First-principles data

We ran HISS on Al2 As3 Ga2 Sb1 in C2 (-3% (001) biaxial strain) (remark: without LO-TO splitting) and found that its highest optical phonon frequency at Γ is 388 1/cm.
When Ag1 Au3 Zn4 in R3̄m is calculated with PET-OMat-S (machine-learned potential), the K0 is 102 GPa.
We ran PET-OMat-S (machine-learned potential) on delta-tungsten mononitride (+1.8% [11̄00]/[112̄0] shear strain) and found that its lowest zone-center optical phonon frequency (negative if imaginary) is 328.9 1/cm.
We ran DFT-r2SCAN on Cu8 Ni1 Pt3 in P3̄m1 and found that its volume per atom is 13 Å3/atom.
We ran DFT-r2SCAN on La1 Pt4 Zn1 in F4̄3m (remark: without LO-TO splitting) and found that its highest optical phonon frequency at Γ is 234 1/cm.
We ran DFT-HSE06 on BaLaZn2Ge2 in P-3m1 and found that its second-order elastic constant C33 is 91.30 GPa, its second-order elastic constant C44 is 36.42 GPa, its Poisson's ratio (Voigt–Reuss–Hill average) is 0.199, its speed of sound (longitudinal, polycrystalline) is 4.357 km s⁻¹, its transverse elastic wave velocity in the polycrystal is 2.671 km s⁻¹ and its ΘD (elastic) is 298.2 K.
When Br4 Cd1 V1 in C2/m is calculated with r²SCAN+D3(BJ), the E_f is -1.3 eV atom⁻¹.
Experiment gives TaRh3 (Pm-3m) a volume of 14.38 Å³/atom (diffraction). We ran PBEsol+SOC on L12 TaRh₃ in Pm3̄m and found that its volume per atom is 14 Å3/atom.
When Pd3 Zr1 in Pm3̄m is calculated with EAM (force field) (remark: without LO-TO splitting), the highest optical phonon frequency at Γ is 211 1/cm.
When Cd3Zn2STe4 in Cm (-3.6% biaxial strain in the (010) plane) is calculated with DFT-HSE06, the cell length a is 14.13 Å, the lattice parameter b is 4.564 Å, the unit cell dimension c is 10.43 Å, the ρ is 5.726 g cm⁻³, the mean nearest-neighbour distance is 2.581 Å and the shortest Te–X distance (X in the first shell) is 2.616 Å.
We ran DFT-r2SCAN on Ag1 F6 K1 Pt1 in P312 and found that its theoretical bandgap energy is 2.6 eV.
We ran vdW-DF on C1 S1 Sc2 in R3m (biaxially strained by +2% in the (0001) plane, cell otherwise fixed) and found that its E(ε) − E(0) is 10.79 meV/atom and its mean in-plane stress (negative in compression) is 5.420 GPa.
When Cd1 Li2 Te4 Th1 in P2/m is calculated with MS0 (remark: doubtful: it includes the strain energy of another functional's geometry), the E_f is -0.9 eV atom⁻¹.
When Ti3Se in R-3c is calculated with DFT-r2SCAN, the lowest zone-center optical phonon frequency (negative if imaginary) is -71.48 1/cm.
We ran PBEsol+SOC on half-Heusler CoNbSb (cell parameters taken from CoZnSb) and found that its theoretical bandgap energy is 0.0 eV.
When HfSi2GeSe8 in Cmm2 is calculated with HLE17, the DOS within ~0.4 eV of EF is 0.438 states/eV per atom.